WPdSi in I4mm
functional: PET-OMat-S (machine-learned potential)
remark: without LO-TO splitting
highest Γ-point phonon frequency: 301 1/cm

L12 GaPt3, in the Pt3Al lattice
functional: PBEsol
electronic density of states near the Fermi level (within about 0.2 eV): 0.608 states/eV per atom
average Fermi velocity: 3.609 10⁵ m/s

SnWO5 in Pmc21, -1% uniaxial strain along [001]
functional: HSE06@PBE
calculated energy band gap: 3.34 eV

monoclinic AlGa2InO6 in Cm
functional: PBEsol
length of lattice vector a: 12.52 angstrom
unit-cell parameter b: 3.115 angstrom
lattice parameter c: 5.882 angstrom
ρ: 5.595 g/cm³
mean nearest-neighbour (NN) spacing: 1.859 angstrom
β angle of the conventional unit cell: 102.6 degrees

triclinic Cr2O14Sr5V3 in P1
functional: PBE+U
formation energy: -2.82 eV per atom

cubic perovskite strontium ferrate(IV) in Pm-3m
functional: r2SCAN
magnetization M: 0.78 μB/atom
experiment: saturation moment per atom 0.7 μB (in a saturating field, 4 K, pulsed-field magnetization along [111])

trigonal C3NbTaV in P3m1
functional: SevenNet-l3i5 (machine-learned potential)
remark: without LO-TO splitting
highest Γ-point phonon frequency: 653 1/cm

cubic O4TeZn in F-43m
functional: PBEsol
remark: without LO-TO splitting
highest Γ-point phonon frequency: 884 1/cm